Computed values

## NaNbO3 (R3c)
DFT-PBEsol results
calculated smallest direct gap: 2.613 eV
observed: NaNbO3 (Pbcm): smallest direct gap 4.45 eV (295 K, spectroscopic ellipsometry)

## cubic indium(III) nitride, (110)-oriented surface, t_film = 3.6 Å
DFT (LDA) results
calculated smallest direct gap: 1.190 eV
observed: bulk InN (zincblende, F-43m): band gap 0.61 eV (direct)